Calculated properties

Compound; Symmetry; Case; expt.; Theory; Mean atomic volume [A^3/atom]
cubic ErNbAl4; F-43m; -; -; PBEsol+U; 17.4
orthorhombic VWRhPt; Pmmm; -; -; GAM; 14.5
tetragonal MgBeGe2P4; I-4; under biaxial strain of -2.4% in the (001) plane; -; PBEsol; 19.0
tetragonal ordered Sr0.5Ba0.5TiN2; P4mm; -; -; r²SCAN; 15.3
rhombohedral CsZn4P3; R-3m; -; CsZn4P3 (P4/mmm): volume 21.56 Å³/atom (200 K, diffraction); PBEsol; 20.6
triclinic ordered Ba2Sn0.5Ge0.5Se0.5S3.5; P1; -; -; MACE-MPA-0+D3(BJ) (machine-learned potential); 28.6
Sc2CuAgSn2S6; Cm; -; -; LC-ωPBE; 21.5
orthorhombic ordered Cs2MgSn0.5Si0.5; Amm2; -; -; PET-OMat-S (machine-learned potential); 45.9
rutile-type ruthenium dioxide; -; under biaxial strain of +1% in the (110) plane; unstrained RuO2 (P42/mnm): volume 10.45 Å³/atom (diffraction); GFN1-xTB (tight binding); 10.7
tetragonal KTlH2F4; I422; -; -; PBEsol; 14.4
hexagonal calcium monophosphide; P-62m; -; -; r²SCAN; 24.1
rhombohedral Ga5N3Sb2; R3m; -; -; PBEsol; 16.4
tetragonal SrAuGe3; I4mm; -; -; WC; 21.4
trigonal Ca3Ag2; P-3m1; -; -; r²SCAN+SOC; 29.7
Cd3Cu; P4/mmm; -; -; PET-OMAD-S (machine-learned potential); 17.9
monoclinic indium sulfide; C2/m; -; In2S3 (R-3c): volume 21.83 Å³/atom (diffraction); PET-OMat-S+D3(BJ) (machine-learned potential); 22.8